KCdMn2F7 in No. 74 by PBE+U → volume 15.0 Å³/atom
Mg3ZnSe4 in No. 156 by WC → volume 25.7 Å³/atom
zinc-blende InSb in F-43m, +0.5% uniaxial strain along [111] by PBE+D3 → volume 36.1 Å³/atom [lab value: unstrained InSb (F-43m): volume = 34.12 Å³/atom (diffraction)]
monoclinic LiBO2 by r2SCAN meta-GGA → volume 9.1 Å³/atom [lab value: volume = 9.26 Å³/atom (diffraction)]
CdHg2S3 in No. 8 by Stillinger-Weber (force field) → volume 25.0 Å³/atom
GeSi2O6 in No. 21, -1% isotropic strain within the (001) plane by GGA-PBE → volume 14.8 Å³/atom
Cd3BiPAs2 in No. 187 by PET-MAD-S 1.6 (machine-learned potential) → volume 30.1 Å³/atom
W3MoC4 in No. 38 by MACE-MPA-0 (machine-learned potential) → volume 10.3 Å³/atom
Nb5MoC3B3 in P3m1, at 2.5 GPa by GGA-PBE → volume 11.4 Å³/atom
Ta2O5 in No. 59 by GGA-PBEsol → volume 13.8 Å³/atom [lab value: Ta2O5 (Pmmm): volume = 12.73 Å³/atom (diffraction)]
MnFe2B2O6 in No. 58 by PBE+U → volume 10.4 Å³/atom
WRu3O8 in No. 65 by GGA-PBE → volume 10.9 Å³/atom
Au2ZnSnS4 in No. 82 by SevenNet-0 (machine-learned potential) → volume 24.1 Å³/atom
AgCu2AuSn2 in I4mm by GGA-PBE → volume 18.9 Å³/atom
TaNbCN in No. 8 by optB88-vdW → volume 11.3 Å³/atom
NaI in Fm-3m by DFT-LDA → volume 30.7 Å³/atom [lab value: volume = 33.90 Å³/atom (diffraction)]
MgHgAsBr in No. 156 by GGA-PBEsol → volume 30.1 Å³/atom
tetragonal CuMnAs in No. 129, -3% isotropic strain within the (001) plane by MACE-MPA-0 (machine-learned potential) → volume 14.2 Å³/atom
B1 YN, -1.6% isotropic strain within the (001) plane by r2SCAN meta-GGA → volume 14.3 Å³/atom [lab value: unstrained YN (Fm-3m): volume = 14.50 Å³/atom (diffraction)]
CoNi3Si8 in No. 12, +0.75% isotropic strain within the (010) plane by MACE-MPA-0 (machine-learned potential) → volume 13.4 Å³/atom
defect chalcopyrite CdGa2Se4, -1% isotropic strain within the (001) plane by PET-OMat-S+D3(BJ) (machine-learned potential) → volume 25.3 Å³/atom [lab value: unstrained CdGa2Se4 (I-4): volume = 25.28 Å³/atom (diffraction)]
SrTi2SnO6 in No. 123, at p = 1.5 GPa by AM05 → volume 11.8 Å³/atom
Zn4SSe2Te in No. 156, +0.8% isotropic strain within the (0001) plane by Stillinger-Weber (force field) → volume 23.9 Å³/atom
MgCd3Sn4O8 in No. 156 by CHGNet 0.3.0 (machine-learned potential) → volume 17.1 Å³/atom